Computed values

Crystal; Space group; measured; Theory; Result
BaSr₂MgSe₄; Cmcm, No. 63; -; DFT-HSE06; "calculated minimum direct band gap 3.02 eV; calculated fundamental gap including spin–orbit effects 2.73 eV"
Rh(O₂)F₄; P1̄, No. 2; -; r2SCAN+rVV10; calculated minimum direct band gap 0.23 eV
KOsTeO6; P312; -; DFT-HSE06; calculated minimum direct band gap 2.16 eV
Rb₂BrClF₈; Immm, No. 71; -; DFT-HSE06; "calculated minimum direct band gap 5.08 eV; calculated fundamental gap including spin–orbit effects 5.08 eV"
AgBiBr₄; P2/m, No. 10; -; r2SCAN+rVV10; "calculated minimum direct band gap 1.73 eV; calculated fundamental gap including spin–orbit effects 1.12 eV"
Ba₃Lu₂TcO₉; P3̄m1, No. 164; -; DFT-HSE06; calculated minimum direct band gap 1.49 eV
Na3Rh2NpS6; C2/m; -; DFT-HSE06; calculated minimum direct band gap 1.31 eV
In2GaAlS4; I-4; -; DFT-HSE06; "calculated minimum direct band gap 2.38 eV; calculated fundamental gap including spin–orbit effects 1.90 eV"
SrAg₃Ti₄O₁₂; Im3̄, No. 204; -; DFT-HSE06; calculated minimum direct band gap 1.76 eV
Ta₃O₇F; Cmmm, No. 65; -; DFT-HSE06; "calculated minimum direct band gap 4.42 eV; calculated fundamental gap including spin–orbit effects 3.76 eV; calculated lowest direct energy gap with spin–orbit effects 4.40 eV"
Cs₃PaS₈; I4̄2m, No. 121; -; DFT-HSE06; "calculated minimum direct band gap 2.82 eV; calculated fundamental gap including spin–orbit effects 2.61 eV; calculated lowest direct energy gap with spin–orbit effects 2.64 eV"
AuGa₄S₇; Pmn2₁, No. 31; -; DFT-HSE06; "calculated minimum direct band gap 0.64 eV; calculated fundamental gap including spin–orbit effects 0.60 eV"
Sr₂NiNpS₅; Cmc2₁, No. 36; -; DFT-HSE06; calculated minimum direct band gap 1.92 eV
BaMg₃TiN₄; Cm, No. 8; -; GW (G₀W₀@r2SCAN); "calculated minimum direct band gap 3.89 eV; QP weight at the VBM 0.74; quasi-particle pole strength at the conduction band bottom 0.79; calculated fundamental gap including spin–orbit effects 3.54 eV; calculated lowest direct energy gap with spin–orbit effects 3.89 eV"
LiCuMnCl4; Imma; -; r2SCAN+U; calculated minimum direct band gap 2.50 eV
K3Ni(CO3)(PO4); Pmmn; -; DFT-HSE06; calculated minimum direct band gap 5.63 eV
C10H10Br4Cl2CuN2; C2/c; -; DFT-HSE06; calculated minimum direct band gap 2.25 eV
Ag₂AlF₅; Immm, No. 71; -; DFT-HSE06; "calculated minimum direct band gap 3.62 eV; calculated fundamental gap including spin–orbit effects 3.49 eV"
RbLiGd₂S₄; Cmcm, No. 63; -; DFT-HSE06; calculated minimum direct band gap 2.87 eV
Ag₂Al₂Se₃S; C2, No. 5; -; GW (G₀W₀@r2SCAN); "calculated minimum direct band gap 2.81 eV; QP weight at the VBM 0.77; quasi-particle pole strength at the conduction band bottom 0.81; calculated fundamental gap including spin–orbit effects 2.78 eV; calculated lowest direct energy gap with spin–orbit effects 2.78 eV"
PbTe₂; Pa3̄, No. 205; -; DFT-HSE06; "calculated minimum direct band gap 1.10 eV; calculated fundamental gap including spin–orbit effects 0.00 eV"
RbMnScS₃; Cmcm, No. 63; -; DFT-HSE06; calculated minimum direct band gap 2.82 eV
Ta₂O₅; C2/m, No. 12; "Ta2O5 (Amm2): band gap 4.0 eV (powder, diffuse reflectance); Ta2O5 (phase not stated): band gap 4.2 eV (300 K)"; GW (G₀W₀@r2SCAN); "calculated minimum direct band gap 5.04 eV; QP weight at the VBM 0.75; quasi-particle pole strength at the conduction band bottom 0.81; calculated fundamental gap including spin–orbit effects 4.17 eV; calculated lowest direct energy gap with spin–orbit effects 5.00 eV"
Na₂Sc(CO₃)(PO₄); P2₁/m, No. 11; -; DFT-HSE06; "calculated minimum direct band gap 6.58 eV; calculated fundamental gap including spin–orbit effects 6.55 eV"
barylite (BaBe₂Si₂O₇); Pnma, No. 62; -; DFT-HSE06; "calculated minimum direct band gap 7.61 eV; calculated fundamental gap including spin–orbit effects 7.60 eV"
CaYAgS3; Cmcm; -; DFT-HSE06; "calculated minimum direct band gap 2.82 eV; calculated fundamental gap including spin–orbit effects 2.57 eV"
CaLuGaO₄; Pnma, No. 62; -; DFT-HSE06; "calculated minimum direct band gap 5.17 eV; calculated fundamental gap including spin–orbit effects 5.15 eV; calculated lowest direct energy gap with spin–orbit effects 5.15 eV"
Cs₂HgSe₂; Pbam, No. 55; band gap 2.9 eV (powder, diffuse reflectance), optical gap 2.9 eV (powder, diffuse reflectance onset); DFT-HSE06; "calculated minimum direct band gap 2.89 eV; calculated fundamental gap including spin–orbit effects 2.77 eV; calculated lowest direct energy gap with spin–orbit effects 2.85 eV"
Ba₂Cu₂VF₁₂; P1̄, No. 2; -; DFT-HSE06; calculated minimum direct band gap 3.24 eV
K₃SeF; Pm3̄m, No. 221; -; DFT-HSE06; "calculated minimum direct band gap 3.39 eV; calculated fundamental gap including spin–orbit effects 3.28 eV; calculated lowest direct energy gap with spin–orbit effects 3.28 eV"
CrPuO₄(OH)₂; P1̄, No. 2; -; DFT-HSE06; calculated minimum direct band gap 1.39 eV
CoMnCrO4; Imma; -; DFT-HSE06; calculated minimum direct band gap 3.00 eV